| compound | space group | case | functional | remark | result | experiment |
|---|---|---|---|---|---|---|
| tetragonal Ti2CN | P4/mmm, No. 123 | (110)-oriented surface, 10.7 Å slab | r2SCAN | - | vacuum work function 3.39 eV | - |
| Ti2Sn2S7Se | P3m1 | neutral Sn-on-Ti antisite (next to 6 S), 36-atom cell, from the pure elements | LDA | doubtful: it includes the strain energy of another functional's geometry | E_f 3.23 eV | - |
| orthorhombic sodium hydroxide | Pbcm, No. 57 | Li_{Na} center, 1/8 substitution | PBE0@PBE | - | calculated largest energy gap near the Fermi level 6.112 eV; calculated E_gap (HOMO-LUMO) 6.112 eV | - |
| Cd3SeTe2 | P3m1 | (11-20) surface, 4.5 Å film | PET-OMAD-S (machine-learned potential) | - | surface energy σ 0.23 J/m^2 | - |
| chalcopyrite copper gallium diselenide | I-42d, No. 122 | (110)-oriented surface, 7.9 Å slab | MS2 | - | calculated bandgap 1.31 eV | bulk CuGaSe2 (chalcopyrite, I-42d): band gap = 1.7 eV |
| orthorhombic CrTa2Si6 | C222, No. 21 | (001)-oriented surface, 19.4 Å slab | r²SCAN+rVV10 | doubtful | DOS within ~0.2 eV of EF 0.477 states/eV per atom | - |
| rhombohedral Zn2SSe | R3m, No. 160 | Cl_{Se} center, 1/7 substitution | PBE | - | lattice parameter a 3.973 Å; length of lattice vector c 19.51 Å; mean distance between the dopant and its 4 nearest neighbours 2.630 Å; volume change per atom 2.030 % | - |
| zinc-blende ZnS | - | (110)-oriented surface, 5.7 Å slab | RPBE | - | ionization potential 5.87 eV | ionisation energy = 7.5 eV ((110) face, photoemission) |
| monoclinic In2SeS | Cm, No. 8 | - | HSE06@PBE | - | calculated minimum direct band gap 1.205 eV | - |
| Cd3S2Se | Imm2 | (010) surface, 6.3 Å film | HSE06@PBE | - | calculated bandgap 2.35 eV | - |
| cubic PbZrSrBaO6 | F-43m, No. 216 | - | PBEsol | - | conduction-band effective mass 0.37 m0 | - |
| rhombohedral TiPbBr6 | R3, No. 146 | two-dimensional (2D) nanosheet, N = 2 layers | rSCAN | doubtful | CBM depth below vacuum 5.62 eV | - |
| hexagonal tungsten mononitride | P6_3/mmc, No. 194 | Sb_{W} center (site 2 of 2), 1/16 substitution | SevenNet-0 (machine-learned potential) | - | substitution energy 2.66 eV | - |
| tetragonal SnSiO4 | I4_1/amd, No. 141 | (110)-oriented surface, 11.6 Å slab | PBEsol | - | ionization potential 7.93 eV | - |
| hexagonal lutetium oxide | - | (10-11)-oriented surface, 10.9 Å slab | revPBE+D3 | - | calculated minimum direct band gap 0.290 eV | bulk Lu2O3 (Ia-3): band gap = 5.5 eV |
| orthorhombic SnTiO4 | Cmmm, No. 65 | (010)-oriented surface, 10.1 Å slab | LDA | - | surface energy σ 1.06 J/m^2 | - |
| rhombohedral NbTa3Li2Na2O12 | R3, No. 146 | - | r²SCAN+D3(BJ) | - | orientationally averaged effective hole mass (harmonic average) 2.572 m0 | - |
| Mg3Cd | - | (0001) film, about 10 Å thick, with Pb for the outermost Cd | optB86b-vdW | - | calculated bandgap 0.00 eV | - |
| InGa2Al2P5 | R3m | (11-20) surface, 5.9 Å film | PBEsol | - | average nearest-neighbor distance 2.357 Å; film thickness measured between the outermost atomic centers 4.673 Å; shortest interatomic distance d_min 2.313 Å | - |
| nickel monoaluminide | - | (11-20)-oriented slab, ~8 Å thick ({110} of the parent cubic lattice), outermost Al replaced by Sn | PBE | - | average nearest-neighbor distance 2.461 Å; vertical distance between the top and bottom atoms 7.757 Å; distance from a substituent to the closest unsubstituted atom of the slab 2.600 Å | - |
| TaNb2AlCN3 | Pmm2 | - | LAK | - | DOS within ~0.4 eV of EF 0.324 states/eV per atom | - |
| tetragonal Al2Cl5F | I4/mmm, No. 139 | - | SevenNet-l3i5 (machine-learned potential) | - | bulk modulus 56 GPa | - |
| hexagonal AgCo | P-6m2, No. 187 | (11-20)-oriented surface, 5.4 Å slab | EAM (force field) | - | surface energy σ 1.31 J/m^2 | - |
| orthorhombic CuNiCo | Imm2, No. 44 | - | PET-OMat-S (machine-learned potential) | - | formation energy 0.09 eV/atom | - |
| B20 CoSi | P213 | - | PBE | - | formation energy -0.58 eV/atom | formation enthalpy = -24 kcal/mol (FeSi type) |
| zinc-blende ZnSe | - | (110)-oriented surface, 4.0 Å slab | PBEsol | - | ionization potential 5.79 eV | ionisation energy = 6.82 eV ((110) face) |
| B3 hafnium nitride | - | B_{N} center, 1/16 substitution | MACE-MPA-0 (machine-learned potential) | - | substitution energy 2.92 eV | - |
| hexagonal MoTaSe4 | P-6m2, No. 187 | W_{Mo} center, (0001)-oriented, in-plane biaxial strain of -0.75%, 1 of 4 sites doped | PET-OMAD-S (machine-learned potential) | doubtful: it includes the strain energy of another functional's geometry | substitution energy 0.37 eV | - |
| monoclinic Al2B3P5 | Cm, No. 8 | (010)-oriented surface, 3.4 Å slab | HSE06@PBE | - | ionization potential 6.11 eV | - |
| hexagonal La2O2S | P-3m1 | (11-20) surface, 4.1 Å film | PBE+D3 | doubtful: it includes the strain energy of another functional's geometry | surface energy σ 1.01 J/m^2 | - |
| Bi2Te2Se | R-3m | sheet, 1 layer | PBE+D3 | - | ionization potential 5.38 eV | - |
| trigonal NiTeSe | P3m1, No. 156 | (11-20)-oriented surface, 3.7 Å slab | PBE | doubtful: it includes the strain energy of another functional's geometry | surface energy σ 0.40 J/m^2 | - |